Simulation summary

lead tin telluride (PbSnTe₂) (R3̄m) by DFT (LDA) -> computed bandgap energy 0.19 eV
calcium platinum gallium oxide (Ca₂PtGaO₆) (R3̄), under an applied pressure of 8 GPa by DFT (LDA) -> computed bandgap energy 0.00 eV
cesium magnesium hydride (Cs₂MgH₄) (I4/mmm), uniaxial [100] strain of +1.6%, laterally clamped by DD-RSH-CAM -> computed bandgap energy 5.13 eV
Sc-Cu compound ScCu₃ (Fm3̄m), at the lattice parameters of ScZn₃ by DFT-PBEsol -> computed bandgap energy 0.00 eV
MgZn2O3 (I-4m2), at 8 GPa by DD-RSH-CAM -> computed bandgap energy 4.92 eV; vs experiment: MgZn2O3 (alloy, P63mc): band gap 3.99 eV (film, optical transmission)
mercury bromide (HgBr) (I4/mmm) by rev-vdW-DF2 (remark: doubtful: two programs disagree under rev-vdW-DF2) -> computed bandgap energy 1.57 eV
L10 TaIr, uniaxial [100] strain of +1.5%, laterally clamped by DFT-PBEsol -> computed bandgap energy 0.00 eV
zinc-blende CdSe (F-43m) by DD-r2SCANH -> computed bandgap energy 1.86 eV; vs experiment: band gap 1.7 eV (zincblende, 300 K)
BP (P6̄m2), -1% strain applied along the [11̄00] axis by GFN1-xTB (tight binding) -> computed bandgap energy 0.71 eV; vs experiment: unstrained BP (adamantine, F-43m): band gap 2.0 eV (300 K)
Au-In-Sn compound AuInSn (P2/m) by DFT-HSE06 -> computed bandgap energy 0.00 eV
AlB₂N₃ (Cm), +2% equibiaxial strain in (001) by DFT-HSE06 -> computed bandgap energy 4.01 eV
W-Ti compound W₂Ti (Cmcm) by optB86b-vdW -> computed bandgap energy 0.00 eV
lutetium gallium niobium oxide (LuGaNb₂O₈) (Cm) by DSH -> computed bandgap energy 6.14 eV
zirconium tantalum carbide (ZrTa₂C) (Cmmm), -1% equibiaxial strain in (001) by HISS -> computed bandgap energy 0.00 eV
niobium nitride (Nb₃N₂) (R3̄c) by HISS+SOC -> computed bandgap energy 0.00 eV
rock salt ZrC (Fm3̄m) by HISS+SOC -> computed bandgap energy 0.00 eV
sodium lithium beryllium antimonide (NaLiBe₂Sb₂) (P3̄m1), uniaxial [112̄0] strain of +3.6%, laterally clamped by evGW0@r2SCAN -> computed bandgap energy 1.38 eV
Ga₄TeSe₅ (P1) by DFT-PBEsol -> computed bandgap energy 0.67 eV
Zr₂P₂O (C2/m) by HISS -> computed bandgap energy 0.00 eV
HgIn₄P₄Se (R3m) by HISS -> computed bandgap energy 1.49 eV
NaPSe₃ (C2/m) by HLE17 -> computed bandgap energy 1.53 eV
Mg2CuGaSe4 (I-42m), +1.6% uniaxial strain along [110] by HISS+SOC -> computed bandgap energy 2.58 eV
Ga₆N₂P₃As (P3m1) by DFT-HSE06 -> computed bandgap energy 0.00 eV
GaAl₅N₅Sb (R3) by DFT-r2SCAN -> computed bandgap energy 1.36 eV
AsAt₃ (R3̄), under an applied pressure of 6 GPa by rVV10 -> computed bandgap energy 0.99 eV
2H-WTe₂ (P6₃/mmc) by evGW0@PBEsol -> computed bandgap energy 1.17 eV; vs experiment: WTe2 (6-layer polytype, Pmn21): band gap 0.03 eV (film, doped, 2 layers, 10 K, ARPES)
V-Ru-Ir-Ga compound VRuIrGa (F4̄3m), under an applied pressure of 4.5 GPa by PBEsol+DMFT -> computed bandgap energy 0.00 eV
Si5C (I-4m2), +2.25% biaxial strain in the (001) plane by DFT-HSE06 (remark: doubtful) -> computed bandgap energy 0.26 eV
rubidium gold lithium selenide (Rb₂AuLiSe₂) (C2/m) by GW (G0W0 from HSE06) -> computed bandgap energy 3.74 eV
molybdenum nickel silicide (MoNi₂Si₃) (R3m) by DFT-HSE06 -> computed bandgap energy 0.00 eV
CoPS (Pmn2₁), -1% strain applied along the [100] axis by revTPSS (remark: doubtful: the gap is so narrow that the bands may be crossed or inverted) -> computed bandgap energy 0.05 eV; vs experiment: unstrained CoPS (pyrite-type derivative, tetragonal): band gap 0.4 eV (298 K)
Ag2ZnPbS4 (I-4), -1.5% biaxial strain in the (001) plane by r2SCAN50 -> computed bandgap energy 3.06 eV